DFT results

crystal & space group & case & functional & average volume per atom [Å^3/atom] & experimental value \\
\hline
ordered Sc0.25Al0.75N & Amm2 & 20 GPa & r2SCAN meta-GGA & 10.4 & - \\
BaSr2NiO4 & C2/c & - & HSE06 hybrid DFT & 16.5 & - \\
MgB2GeN4 & I-42m & at 16 GPa & r2SCAN meta-GGA & 8.0 & - \\
InN & F-43m & - & r2SCAN meta-GGA & 15.7 & InN (P63mc): volume = 15.39 Å³/atom (diffraction) \\
PdSe2 & P2_1/c & +2% equibiaxial strain in (001) & DFT-LDA & 20.0 & unstrained PdSe2 (Pbca): volume = 21.20 Å³/atom (diffraction) \\
Ni2In-type Mg2Sn & P63/mmc & - & r²SCAN+rVV10 & 23.4 & Mg2Sn (Fm-3m): volume = 25.80 Å³/atom (diffraction) \\
ordered Ba0.75Sr0.25CaSb & Amm2 & - & PET-OMat-S (machine-learned potential) & 37.5 & - \\
GaAl2N3 & P-3m1 & 6 GPa & SevenNet-0 (machine-learned potential) & 8.5 & - \\